DFT results

Zr4Ga2CN in P-3m1 by HSE12s (remark: doubtful: the average over energy may be far from the value at the Fermi level itself, and can even change the other way) → density of states within about 0.2 eV of the Fermi level 0.292 states/eV per atom
CsHgBrI2 in P21/m by PBEsol → mean electronic relative permittivity 4.047, long-wavelength refractive index (mean over directions) 2.012
Fr2TlScCl6 in Fm-3m by PET-MAD-S 1.6+D3(BJ) (machine-learned potential) (remark: without LO-TO splitting) → top optical phonon 295 cm-1
CaAg in Cmcm by PBEsol → volume 25.9 Å³/atom; vs observed: volume = 27.22 Å³/atom (diffraction)
Cu2Hg2In2TeS5 in P1 by MACE-MPA-0 (machine-learned potential) → shear modulus (Hill average) 17.61 GPa, Young's modulus (Hill average) 47.36 GPa, highest zone-centre vibration of the computed cell 292.8 cm⁻¹, energy of mixing from CuHgInTe3 and CuHgInS3 in the Cm structure 16.35 meV/atom, Poisson's ratio (Hill average) 0.345, longitudinal speed of sound in a polycrystal 3.590 km/s
hexagonal Ta2N in P-31m by HSE06 → density of states within about 0.2 eV of the Fermi level 0.245 states/eV per atom
HfTa2CN2 in I4mm by MACE-MPA-0 (machine-learned potential) (remark: without LO-TO splitting) → top optical phonon 606 cm-1
Mg3CdSTe3 in R3m by HSE06 → calculated band gap 2.47 eV
Cs2KInBr2Cl2 in P2/m by PBEsol → volume 38.0 Å³/atom
PtSiS3 in C2/m by EV93 → mean electron mass 0.67 m_e
Ag3PS4 in P-43m, under biaxial strain of +1.5% in the (111) plane by HSE06 → volume 22.5 Å³/atom; vs observed: unstrained Ag3PS4 (Pmn21): volume = 21.32 Å³/atom (diffraction)
TiNbZn2 in P4/mmm by r²SCAN (remark: without LO-TO splitting) → top optical phonon 292 cm-1
TiWCoCu in Pmmm by PBEsol → lowest optical phonon at the zone centre (negative if imaginary) 133.5 cm⁻¹
AgCuAl in Fmmm by r²SCAN → volume 15.4 Å³/atom
MgBiSbF8 in Cm by rVV10 → mean electron mass 1.57 m_e
InGa6P7 in R3m by DSH+SOC → calculated smallest direct gap 2.115 eV
Sr5CaGa4As8 in C2 by PBEsol → hole mass (harmonic mean over directions) 0.197 m_e, shear modulus (Hill average) 27.68 GPa, Young's modulus (Hill average) 69.64 GPa, highest zone-centre vibration of the computed cell 243.8 cm⁻¹, energy of mixing from Ca3Ga2As4 and Sr3Ga2As4 in the C2/c structure -7.427 meV/atom, Poisson's ratio (Hill average) 0.258
Ba2TiPbO6 in Fm-3m by mBEEF → calculated band gap 1.68 eV
Cd4SSe2Te in Amm2 by M05-2X → calculated band gap 3.37 eV
HfTaWMo in Pmmm by vdW-DF2 → volume 18.7 Å³/atom
Y2NiP in Amm2 by optB88-vdW (remark: doubtful: it includes the strain energy of another functional's geometry) → energy of formation -1.03 eV/atom
Ca2InIO6 in R3 by SevenNet-0 (machine-learned potential) → shear modulus (Hill average) 24.12 GPa, Young's modulus (Hill average) 64.00 GPa, elastic constant C11 111.3 GPa, elastic constant C12 59.95 GPa, elastic constant C13 41.55 GPa, elastic constant C33 69.66 GPa
LaOs2Al2B in P4/mmm by LDA → energy of formation -0.51 eV/atom
BeOsPb in I4mm by PBEsol → volume 15.7 Å³/atom